Calculated properties

Ga2WN4 in R-3 | r2SCAN+rVV10 | bulk modulus B0 171 GPa
Li3Mg2Cr3Si4O16 in C2/m | r2SCAN+U | bulk modulus B0 178 GPa
Sc₁₈Cs₂S₂₁ in P6̄2m, #189 | r2SCAN+rVV10 | bulk modulus B0 75 GPa
Ta₂Mn₂La₃SrO₁₂ in P1, #1 | r²SCAN | bulk modulus B0 153 GPa
Pd3Cd in P63/mmc | r²SCAN | bulk modulus B0 152 GPa
Ca5Te4S in R-3m | r2SCAN+rVV10 | bulk modulus B0 45 GPa
Co₂Te₃O₁₂ in Cmm2, #35 | r²SCAN | bulk modulus B0 152 GPa
α-NaFeO2-type HfSrN₂ | r²SCAN | bulk modulus B0 168 GPa
6H-perovskite Ir₂TiBa₃O₉ | r²SCAN | bulk modulus B0 151 GPa
Fe2Ti3O9 in C2/c | r²SCAN | bulk modulus B0 213 GPa
TaScGe in P4/nmm, #129 | r²SCAN | bulk modulus B0 127 GPa
Bi₂PbS₄ in R3̄m, #166 | r²SCAN | bulk modulus B0 26 GPa; vs lab value: Bi2PbS4 (galenobismutite, Pnma): bulk modulus = 43.9 GPa (single crystal, single-crystal X-ray diffraction)
WLaN₂ in Pnma, #62 | r²SCAN | bulk modulus B0 113 GPa
WBeN₂ in Pnnm, #58 | r²SCAN | bulk modulus B0 279 GPa
Ti₈O₁₅ in C2/m, #12 | r²SCAN | bulk modulus B0 146 GPa
ScCuI₄ in C2/m, #12 | r2SCAN+D4 | bulk modulus B0 17 GPa
Sc₂C in R3̄m, #166 | r2SCAN+D4 | bulk modulus B0 88 GPa
In₅Pd₃RbCs₂ in P6̄m2, #187 | r2SCAN+rVV10 | bulk modulus B0 11 GPa
Bi₂Ba₈O₁₁ in Cm, #8 | r²SCAN | bulk modulus B0 59 GPa
SrWO4 in I41/amd | r2SCAN+rVV10 | bulk modulus B0 73 GPa; vs lab value: SrWO4 (scheelite, I41/a): bulk modulus = 63 GPa (powder, ADXRD in diamond-anvil cell)
Ni₂ScP₂ in I4/mmm, #139 | r²SCAN | bulk modulus B0 170 GPa
Cd₂CuPt₂Ni₉Ta₆ in P4mm, #99 | r²SCAN | bulk modulus B0 170 GPa
InPtPdNa₂ in Imm2, #44 | r2SCAN+rVV10 | bulk modulus B0 55 GPa
SrTeSe₂ in P4̄2₁m, #113 | r2SCAN+rVV10 | bulk modulus B0 40 GPa
CoMnNb in Imma, #74 | r²SCAN | bulk modulus B0 178 GPa
NaBiS2 in C2/c | r2SCAN+rVV10 | bulk modulus B0 32 GPa
Ac4GaN5 in Cmc21 | r2SCAN+rVV10 | bulk modulus B0 97 GPa
Zr₄CsN₅ in P6̄m2, #187 | r2SCAN+rVV10 | bulk modulus B0 163 GPa
Fe₇Mn₂Si₃ in P3m1, #156 | r²SCAN | bulk modulus B0 161 GPa
AlZnMgNaTe₄ in I4̄, #82 | r²SCAN | bulk modulus B0 37 GPa
Mg2Ti3Pt23 in Pmmm | r²SCAN | bulk modulus B0 244 GPa
YNdB₂N₄ in C2, #5 | r²SCAN | bulk modulus B0 162 GPa